CdZn4O5 (I4/mmm) (-1% biaxial strain in the (001) plane) was studied in DFT-PBEsol, where its volume equals 10.5 Å3/atom.

Within DFT-PBEsol, ordered CdS0.1Se0.1Te0.8 (C2/m) is found to have a volume of 25.7 Å3/atom.

NiMnSb2O8 (Cmmm) was studied in PBEsol+DMFT, where its maximum long-time d-shell magnetic moment in the paramagnetic phase equals 2.980 μB and its max. instantaneous d moment equals 3.145 μB.

Within vdW-DF2, FeCu7 (Fm-3m) (remark: not the ground state) is found to have a net magnetic moment μ of 0.31 μB/atom.

Mn3FeV2Al2 (Fmmm) was studied in DFT-PBEsol (remark: doubtful), where its formation enthalpy equals -0.31 eV atom⁻¹.

Within r2SCAN+rVV10, PdSnSe4 (C2/m) (relaxed from C2/m) is found to have a volume of 23.3 Å3/atom.

LiNCO (R3m) was studied in hybrid DFT (HSE06), where its lowest zone-centre optic mode frequency (negative when imaginary) equals 67.48 cm⁻¹.

BaZrO3 (R-3) (on the lattice of SrZrO3) was studied in DFT-PBEsol, where its polycrystalline shear modulus in the Voigt-Reuss-Hill approximation equals 46.55 GPa, its E_VRH equals 124.4 GPa, its elastic stiffness c11 equals 236.7 GPa, its elastic stiffness c12 equals 131.8 GPa, its elastic stiffness c13 equals 81.67 GPa and its elastic stiffness c33 equals 141.4 GPa. Experiment gives unstrained BaZrO3 (Pm-3m) a Young's modulus of 240.5 GPa (polycrystal, 96% dense, 298 K). Experiment gives unstrained BaZrO3 (cubic perovskite, Pm-3m) a shear modulus of 103 GPa.

Within PBEsol+SOC, URuAl5 (P4/mmm) (remark: not the ground state) is found to have a net magnetic moment μ of 0.17 μB/atom.

Within DFT-PBEsol, PbHg2ZnTe4 (P-4m2) is found to have a volume of 35.3 Å3/atom.

Within MACE-MPA-0+D3(BJ) (machine-learned potential), CdHgZn4S6 (P3m1) (remark: without LO-TO splitting) is found to have a highest Γ-point phonon frequency of 327 cm⁻¹.

Within DFT-PBEsol, Ba2CuAg3O4 (C2/m) (biaxially strained by +2.4% in the (001) plane, cell otherwise fixed) is found to have a calculated band-gap energy of 1.59 eV.

GaAl2B2Sb5 (R3m) (at 2 GPa) was studied in hybrid DFT (HSE06), where its calculated minimum direct band gap equals 0.228 eV.

Within DFT-PBEsol, La2YCu3O6 (C2/m) (remark: doubtful) is found to have a hole effective mass mh* harmonically averaged over directions of 1.853 m₀.

Hf2VPt (P4/mmm) was studied in BEEF-vdW (remark: doubtful: differences from other cells or methods may come from unequal k-meshes, smearings or other settings), where its elastic stiffness c44 equals 73.62 GPa.

MgCd3Zn6S10 (Pm) was studied in LAK, where its calculated minimum direct band gap equals 2.505 eV.